{"compound": "Li2BaCaP2", "space_group": "P-3m1", "method": "LDA", "frequency of the lowest Γ-point optical mode (negative values denote imaginary frequencies) [cm^-1]": 83.06}
{"compound": "Cs2TeSOF4", "space_group": "Cm, monoclinic", "method": "HSE06", "calculated band gap [eV]": 3.48}
{"compound": "ordered CsGeBr0.5Cl2.5", "space_group": "Cm, monoclinic", "method": "PET-MAD-S 1.6 (machine-learned potential)", "frequency of the lowest Γ-point optical mode (negative values denote imaginary frequencies) [cm^-1]": -121.7}
{"compound": "SrAg5", "space_group": "F-43m", "method": "r2SCAN+SOC", "heat of formation [eV/atom]": -0.14}
{"compound": "Ca3AgMg2", "space_group": "P4/mmm, tetragonal", "method": "r²SCAN", "cell volume per atom [Å^3/atom]": 29.1}
{"compound": "PdSi", "space_group": "P4/nmm", "method": "LDA", "cell volume per atom [Å^3/atom]": 13.8, "experiment": "PdSi (Pnma): volume 14.51 Å³/atom (diffraction)"}
{"compound": "SiAs", "space_group": "I4mm, tetragonal", "method": "PBEsol", "remark": "without LO-TO splitting", "ω_max(Γ) [cm^-1]": 329}
{"compound": "ordered KCuSe0.25S0.75", "space_group": "Imm2, orthorhombic", "system": "ε_biax = -1.2% in the (010) plane", "method": "PET-OMAD-S+D3(BJ) (machine-learned potential)", "cell volume per atom [Å^3/atom]": 20.0}
{"compound": "PbZn3Se2Te2", "space_group": "Amm2", "system": "on the lattice of PbCd3Se2Te2", "method": "rSCAN", "calculated E_g^dir [eV]": 1.367}
{"compound": "InAl3NAs3", "space_group": "P3m1, trigonal", "method": "PBEsol", "cell volume per atom [Å^3/atom]": 20.8}
{"compound": "Li2AlBS4", "space_group": "I-4, tetragonal", "method": "HSE06+BSE", "refractive index at λ = 589 nm from the Bethe–Salpeter equation": 2.354}
{"compound": "Ag2TlPO4", "space_group": "I-42m, tetragonal", "system": "lattice fixed to that of Na2TlPO4", "method": "HSEsol", "remark": "without LO-TO splitting", "ω_max(Γ) [cm^-1]": 1010}
{"compound": "pyrite-type PbO2", "space_group": "Pa-3", "method": "WC", "frequency of the lowest Γ-point optical mode (negative values denote imaginary frequencies) [cm^-1]": -82.50}
{"compound": "Sr2AlBiO6", "space_group": "I4/m, tetragonal", "method": "r²SCAN", "heat of formation [eV/atom]": -2.49}
{"compound": "Zn2N", "space_group": "Pnnm, orthorhombic", "method": "PET-OMat-S (machine-learned potential)", "cell volume per atom [Å^3/atom]": 12.7}
{"compound": "HfZr2PbO8", "space_group": "I-42m", "method": "HISS+SOC", "calculated band gap [eV]": 4.31}
{"compound": "ZrGaAl2", "space_group": "I4/mmm, tetragonal", "method": "LDA+SOC", "density of electronic states g(E) within roughly 0.2 eV on either side of the Fermi level [states/eV per atom]": 0.312, "mean magnitude of the group velocity on the Fermi surface [10⁵ m/s]": 6.623}
{"compound": "RuAl", "space_group": "P4mm, tetragonal", "system": "lattice fixed to that of AgAl", "method": "HSE06", "remark": "doubtful: a control may not isolate what it is meant to, or may not be quite as described", "density of electronic states g(E) within roughly 0.2 eV on either side of the Fermi level [states/eV per atom]": 0.530}
{"compound": "2H-SnS2", "system": "under uniaxial strain of -3% in the [1-100] direction, other dimensions fixed", "method": "DD-PBE0", "calculated band gap [eV]": 2.07, "experiment": "unstrained SnS2 (P-3m1): band gap 2.28 eV (single crystal, 300 K, indirect, XPS and IPES)"}
{"compound": "Zn2PBr", "space_group": "I-42d, tetragonal", "method": "PBEsol+U", "calculated band gap [eV]": 1.82}
{"compound": "ordered Ga0.4Al0.6", "space_group": "R-3m, rhombohedral", "method": "r²SCAN", "heat of formation [eV/atom]": 0.07}
{"compound": "CaAg2In", "space_group": "Fm-3m, cubic", "system": "external pressure of 6 GPa", "method": "r²SCAN", "frequency of the lowest Γ-point optical mode (negative values denote imaginary frequencies) [cm^-1]": 85.13}
{"compound": "CsNa2InCl6", "space_group": "R3, rhombohedral", "method": "r²SCAN", "frequency of the lowest Γ-point optical mode (negative values denote imaginary frequencies) [cm^-1]": 27.99}
{"compound": "Cs2TaSI5", "space_group": "I4mm, tetragonal", "method": "r²SCAN", "hole conductivity effective mass (directional harmonic mean) [m_e]": 0.912}